## cubic double perovskite Ba$_2$ZnWO$_6$, biaxial ε$_∥$ = +2.4%, (110) plane
DD-RSH-CAM results
calculated direct gap E$_g$,dir: 5.593 eV

## Sr$_2$AuAs [No. 160]
HSE06 results
calculated direct gap E$_g$,dir: 0.937 eV

## Ga$_3$AlN$_4$ [No. 38], -1.5% strain applied along the [001] axis
DD-PBE0 results
calculated direct gap E$_g$,dir: 3.676 eV
experimental value: Ga3AlN4 (alloy, P63mc): band gap = 3.95 eV (film, 106 nm, 300 K, spectroscopic ellipsometry)

## chalcopyrite-type CuPN$_2$, -1.2% strain applied along the [001] axis
LDA results
calculated direct gap E$_g$,dir: 2.106 eV